Calculated properties

RuVCoGa [F-43m] by r2SCAN → magnetic moment per atom 0.25 Bohr magnetons per atom; vs measured: RuVCoGa (alloy, Pm-3m): saturation moment per atom 0.21 μB (5 K, VSM magnetisation isotherm up to 40 kOe)
HfCrRuAl [F-43m], +2.4% biaxial strain in the (111) plane by r2SCAN → magnetic moment per atom 0.75 Bohr magnetons per atom
CoNi5 [P2/m] by PBEsol+SOC → magnetic moment per atom 0.78 Bohr magnetons per atom
TiCrFe2Ir2Al2 [P-4m2] by PBEsol (remark: not the ground state) → magnetic moment per atom 0.25 Bohr magnetons per atom
V3NiO8 [Cm] by r²SCAN+rVV10 → magnetic moment per atom 0.25 Bohr magnetons per atom
MnPd2Ag [P4/mmm], at 16 GPa by PBEsol → magnetic moment per atom 1.08 Bohr magnetons per atom
FePt3 [I4/mmm], -0.75% biaxial strain in the (001) plane by LDA → magnetic moment per atom 0.88 Bohr magnetons per atom; vs measured: unstrained FePt3 (disordered, Fm-3m): saturation moment per atom 1 μB (disordered by plastic deformation, 24.9 at.% Fe)
Ir8FeCo [Cmmm] by r2SCAN → magnetic moment per atom 0.53 Bohr magnetons per atom
CoPt2Ni8 [C2/m], +1% biaxial strain in the (010) plane, other dimensions held by r2SCAN → magnetic moment per atom 0.77 Bohr magnetons per atom
Y2MnS4 [Fd-3m], +1% uniaxial strain along [001] by HSE06 → magnetic moment per atom 0.71 Bohr magnetons per atom
Co3CuInSb [P3m1] by PBEsol+SOC → magnetic moment per atom 0.17 Bohr magnetons per atom
Na2CaMnP2O8 [P-3m1] by revTPSS → magnetic moment per atom 0.36 Bohr magnetons per atom
AuNi5 [C2/m], at 16 GPa by r2SCAN → magnetic moment per atom 0.55 Bohr magnetons per atom
Ca4CuO5 [I4/m] by SCAN+rVV10 → magnetic moment per atom 0.10 Bohr magnetons per atom
LaNiAs [P6_3/mmc], on the lattice of LaNiSb by PBEsol → magnetic moment per atom 0.00 Bohr magnetons per atom
Tl2LiTiCl6 [P-3m1], on the lattice of K2LiTiCl6 by PBEsol → magnetic moment per atom 0.10 Bohr magnetons per atom
Mn3N2 [I4/mmm], -1.5% uniaxial strain along [001] by r2SCAN (remark: not the ground state) → magnetic moment per atom 1.74 Bohr magnetons per atom
Co4Rh [I4/m] by PBEsol+SOC → magnetic moment per atom 1.48 Bohr magnetons per atom
FeBiO4 [I4_1/a], at 6 GPa by r2SCAN → magnetic moment per atom 0.51 Bohr magnetons per atom
Mn2Pt2Ni3 [Cmmm] by r2SCAN → magnetic moment per atom 1.58 Bohr magnetons per atom
Mo3Fe [Pm-3n], on the lattice of V3Fe by HISS → magnetic moment per atom 0.68 Bohr magnetons per atom
Ni2Fe2Co2Pd [Cm], R3m order with 25% unlike pairs by PBEsol → magnetic moment per atom 1.41 Bohr magnetons per atom
Mg7CuO8 [R-3m], at 15 GPa by mBEEF → magnetic moment per atom 0.06 Bohr magnetons per atom
FeSn2 [Fddd], spins alternating (010) planes by r2SCAN → magnetic moment per atom 0.00 Bohr magnetons per atom